Ti5Pt3 (P-4m2)
functional: HSE06
second-order elastic constant C33: 361.7 GPa
second-order elastic constant C44: 80.69 GPa
Poisson's ratio (Voigt–Reuss–Hill average): 0.298
longitudinal sound velocity vl (polycrystalline): 5.323 km/s
polycrystalline shear wave velocity: 2.854 km/s
Debye temperature ΘD from the average sound velocity: 380.8 K

tetragonal Al2 As5 Ga2 In1 (I-4m2, No. 119), -1.5% uniaxial strain along [110]
functional: r²SCAN
frequency of the lowest Γ-point optical mode (negative values denote imaginary frequencies): 52.90 cm⁻¹

tetragonal O1 Sb2 Sr4 (I4mm, No. 107), -2% uniaxial strain along [001]
functional: PBEsol
average volume per atom: 29 Å^3/atom

monoclinic Br4 S1 Se1 Sr4 (C2/m, No. 12)
functional: rVV10
remark: doubtful
effective mass of electrons: 0.71 mₑ

tetragonal Ge1 Si1 W1 (P4/mmm, No. 123)
functional: r²SCAN
heat of formation: -0.1 eV per atom

tetragonal Ge1 Si2 (I-4m2, No. 119)
functional: HSE06
theoretical band gap Eg: 1.1 eV

wolframite-type gallium orthotantalate, +1% uniaxial strain along [100], other dimensions held
functional: PBEsol
elastic strain energy: 1.021 meV/atom
uniaxial stress σ (positive in tension): 3.073 GPa

tetragonal Ba1 N2 Ti1 (P4/nmm, No. 129)
functional: PBEsol
remark: doubtful
relative permittivity εr (electronic contribution, averaged over directions): 9.314
isotropic average of the lattice thermal conductivity tensor at 300 K: 8.825 W m-1 K-1
κL perpendicular to c at 300 K: 9.948 W m-1 K-1
lattice thermal conductivity κL along c at 300 K: 6.581 W m-1 K-1
average κL at 300 K (isotopically pure): 8.889 W m-1 K-1
static refractive index n(0) averaged over directions: 3.052

tetragonal Al1 Pd2 (I4/mmm, No. 139)
functional: PET-OMAD-S (machine-learned potential)
frequency of the lowest Γ-point optical mode (negative values denote imaginary frequencies): 117.8 cm⁻¹

orthorhombic Ir1 Ru5 V2 (Amm2, No. 38)
functional: PET-MAD-S 1.6 (machine-learned potential)
remark: without LO-TO splitting
highest optical phonon frequency at Γ: 254 cm⁻¹

rhombohedral C4 Ta1 Ti2 W1 (R3m, No. 160)
functional: r²SCAN
heat of formation: -0.7 eV per atom

tetragonal Mg2 Ni3 Sc1 (P4/mmm, No. 123)
functional: r²SCAN
average volume per atom: 14 Å^3/atom

tetragonal thorium chloride (I4_1/amd, No. 141)
functional: PBEsol
average volume per atom: 27 Å^3/atom
lab value: volume = 26.98 Å³/atom (diffraction)

trigonal Ca1 I6 Mg1 V1 (P312, No. 149), +1% biaxial strain in the (0001) plane
functional: TM
magnetization M: 0.3 μB per atom

hexagonal Co1 Ir1 Nb1 (P6_3/mmc, No. 194)
functional: HSE06
average volume per atom: 14 Å^3/atom

rhombohedral Bi1 Ca2 I1 (R-3m, No. 166)
functional: HSE06
theoretical minimum vertical band gap: 1.694 eV
reciprocal of the direction-averaged inverse hole effective mass: 0.379 mₑ

tetragonal Ir1 Mo1 Pt1 (I4mm, No. 107)
functional: LDA
heat of formation: -0.3 eV per atom

cubic Ac1 Cl1 S1 (F-43m, No. 216), -0.5% biaxial strain in the (111) plane
functional: r²SCAN
remark: without LO-TO splitting
highest optical phonon frequency at Γ: 223 cm⁻¹

tetragonal Cu1 Ti2 V1 (P4_2/mmc, No. 131)
functional: PET-MAD-S 1.6 (machine-learned potential)
G_Hill: 56.25 GPa
Young's modulus (Voigt–Reuss–Hill average): 145.7 GPa
second-order elastic constant C11: 198.6 GPa
second-order elastic constant C12: 60.55 GPa
second-order elastic constant C13: 82.35 GPa
second-order elastic constant C33: 223.6 GPa

SnSi4 (Imm2), on the lattice of GeSi4
functional: HSE06
theoretical minimum vertical band gap: 0.730 eV

manganese metagermanate ilmenite
functional: HSE06
theoretical band gap Eg: 3.6 eV

orthorhombic In3 Sb1 Se2 (Immm, No. 71), at 0.5 GPa
functional: LDA
D(E) averaged from about 0.2 eV below to about 0.2 eV above EF: 0.286 states/eV per atom

Cd6S3Se2Te (P31m)
functional: PET-OMat-S (machine-learned potential)
bulk modulus: 46 GPa

tetragonal As1 Ga1 In1 Sb1 (P-4m2, No. 115)
functional: HSE06
average volume per atom: 29 Å^3/atom